{"compound": "CoCuAl3", "space_group": "P3m1", "method": "PBEsol", "bulk modulus [GPa]": 133}
{"compound": "rock-salt CaS", "system": "under 1 GPa", "method": "PBE", "bulk modulus [GPa]": 61, "measured": "CaS (Fm-3m): bulk modulus = 64 GPa (high-pressure equation of state)"}
{"compound": "Sr", "space_group": "Im-3m", "method": "PBEsol", "bulk modulus [GPa]": 13, "measured": "Sr (Fm-3m): bulk modulus = 12.2 GPa (compressibility)"}
{"compound": "ZrTaGe2", "space_group": "P4/mmm", "method": "r²SCAN", "bulk modulus [GPa]": 138}
{"compound": "Ag3Cu3Sn2", "space_group": "P-6m2", "method": "PBEsol", "bulk modulus [GPa]": 111}
{"compound": "rock-salt HfC", "space_group": "Fm-3m", "system": "at 4 GPa", "method": "PBEsol", "bulk modulus [GPa]": 271, "measured": "HfC (rock salt, Fm-3m) at ambient pressure: bulk modulus = 243 GPa (single crystal, from measured single-crystal elastic constants)"}
{"compound": "CsCl-type RhAl", "system": "under 6 GPa", "method": "PBEsol", "bulk modulus [GPa]": 240}
{"compound": "Pd2Cd3", "space_group": "P-3m1", "method": "PET-OMAD-S (machine-learned potential)", "bulk modulus [GPa]": 100}
{"compound": "CsCl-type RhIn", "space_group": "Pm-3m", "method": "LDA", "bulk modulus [GPa]": 191}
{"compound": "BN", "space_group": "F-43m", "method": "PBEsol", "bulk modulus [GPa]": 387, "measured": "bulk modulus = 395 GPa (zinc blende, single crystal, 295 K, x-ray diffraction in diamond anvil cell)"}
{"compound": "sphalerite ZnSe", "system": "(110) in-plane biaxial strain of +2%", "method": "PBEsol", "bulk modulus [GPa]": 59, "measured": "unstrained ZnSe (F-43m): bulk modulus = 62.4 GPa"}
{"compound": "Heusler HfAu2In", "method": "PBEsol", "bulk modulus [GPa]": 149}
{"compound": "beta-tin Si", "space_group": "I4_1/amd", "method": "PET-OMAD-S (machine-learned potential)", "bulk modulus [GPa]": 112, "measured": "Si (Fd-3m): bulk modulus = 98 GPa (isothermal)"}
{"compound": "CuAgAl2S4", "space_group": "I-4", "method": "LDA", "bulk modulus [GPa]": 90}
{"compound": "NaCl-type CaTe", "system": "(111) in-plane biaxial strain of -1%", "method": "PBEsol", "bulk modulus [GPa]": 43, "measured": "unstrained CaTe (NaCl type, Fm-3m): bulk modulus = 42 GPa (mean cation polyhedral modulus, equals crystal's by symmetry)"}
{"compound": "AgCuAl", "space_group": "P3m1", "method": "SevenNet-0 (machine-learned potential)", "bulk modulus [GPa]": 106}